Computed values

Calculations on SiGe [Ama2] with LDA (remark: without LO-TO splitting) yield a highest Γ-point phonon frequency of 482 cm⁻¹. Experiment gives Si0.5Ge0.5 (diamond-type random alloy, Fd-3m) a highest zone-centre phonon of 490 cm⁻¹ (film, 300 K, Raman scattering).

With PBEsol, we obtain for TiRuO₃ [R3c] (remark: doubtful: it includes the strain energy of another functional's geometry) a ΔHf of -2.06 eV/atom.

Calculations on IrNi₃Si₄ [Pm] with PBE yield an average of the 10 shortest interatomic distances from the Ir site of 2.567 Å.

With HSE06, we obtain for YAlO₃ [R32] (at 8 GPa) a theoretical bandgap of 6.03 eV.